Simulation summary

At the r2SCAN+rVV10 level, the (001) surface of SrCaSn [Pnma] shows a γ_surf of 0.77 J/m².
At the r2SCAN+U level, Li4Mn2O10Si3 [C2/c] shows a formation enthalpy of -2.69 eV/atom.
At the r2SCAN level, As2BaPt2 [I4/mmm] shows a G of 41 GPa and an E of 109 GPa.
At the r2SCAN level, monoclinic AlNbO4 [C2/m] shows a r2SCAN full-QHA average linear CTE at 300 K of 3.5 ×10⁻⁶ K⁻¹ and a degree of cancellation of the positive thermal expansivity contribution by negative-γ phonon modes at T = 300 K (r2SCAN meta-GGA) of 13 %.
According to diffusion Monte Carlo on cohesion (with LDA's fixed nodes, against r2SCAN+rVV10), potassium hexaiodotellurate [P21/c] has a DMC correction to E_coh of -0.12 eV/atom.
According to HSE06, O6SbScSr2 [P21/c] has a calculated smallest direct band-gap energy E_g,dir of 5.71 eV.
At the r2SCAN level, Ba6Y2Ga4O15 [P2/c] shows an ε_∞ (r2SCAN) of 3.67.
According to r2SCAN, Ba3Lu2O7 [I4/mmm] has a G of 56 GPa and an E of 142 GPa.
According to r2SCAN, the (101) surface of Lu6Ni2Sn [Immm] (no spin) has a vacuum work function of 3.71 eV.
According to HSE06+D3, defect chalcopyrite cadmium gallium telluride [I-4] has a calculated smallest direct band-gap energy E_g,dir of 2.14 eV, a calculated electronic band gap E_g with SOC included of 1.53 eV, a density of 5.93 g cm⁻³ and a decomposition energy ΔE_d (compound minus competing phases) of -15 meV/atom. In experiments on CdGa2Te4 (I-4), the density is 5.77 g/cm³ (defect chalcopyrite).
At the r2SCAN+U level, Li2Mo(PO4)2 [P-3] shows a volume per atom of 11.5 Å³ per atom.
According to r2SCAN+U, cupromolybdite (Cu3Mo2O9) has a volume per atom of 13.9 Å³ per atom. As measured, it has a volume of 13.74 Å³/atom (diffraction).
According to HSE06, Sb16Se21S3 [P-1] has a calculated smallest direct band-gap energy E_g,dir of 1.53 eV.
At the r2SCAN+U level, BaGd2NiO5 [Immm] shows a G of 70 GPa and an E of 181 GPa.
At the r2SCAN+U level, manganese uranate [Imma] shows a maximum local magnetic moment of 4.12 μ_B, a μ_0M of 0.75 T and a lowest energy among non-FM spin configurations, referenced to FM of 5 meV per magnetic atom.
According to r2SCAN, antifluorite potassium oxide has a formation enthalpy of -1.17 eV/atom. Experiment gives it a formation enthalpy of -363 kJ/mol, or -1.25 eV/atom (cubic).
At the r2SCAN level, NbCoSn [F-43m] shows a K_0 of 169 GPa.
According to HSE06, AgCaF5 [P-1] (remark: the magnetic order is undecided) has a maximum local magnetic moment of 1.05 μ_B and a μ_0M of 0.00 T.
According to HSE06, AsS5Br [P1] has a calculated electronic band gap of 2.91 eV.
According to PBEsol, the (210) surface of TaFeGe [Pnma] (no spin) has a γ_surf of 2.32 J/m².
At the PBEsol+DMFT at 600 K level, CoF5Sr [P21/c] shows a magnetic-ion contribution to the states at the poorer edge of that gap of 94 %.
At the PBEsol+DMFT at 600 K, paramagnetic level, O'3-sodium nickel oxide [C2/m] (double counting: following, bands: pbesol, kelvin: 600) shows a DMFT band gap in the paramagnetic phase of 0.0 eV, a maximum persistent local moment μ_loc (one Cartesian component, paramagnetic DMFT) of 1.00 μ_B and a maximum DMFT instantaneous local moment √⟨m_z²⟩ of 1.35 μ_B.
At the r2SCAN level, CuMnO2 [C2/m] shows a K_0 of 129 GPa. In the lab, CuMnO2 (C2/m) shows a bulk modulus of 116 GPa (monoclinic distorted delafossite, powder, synchrotron XRD in diamond anvil cell).
At the r2SCAN level, D019 Co3Pt [P63/mmc] shows a K_0 of 229 GPa.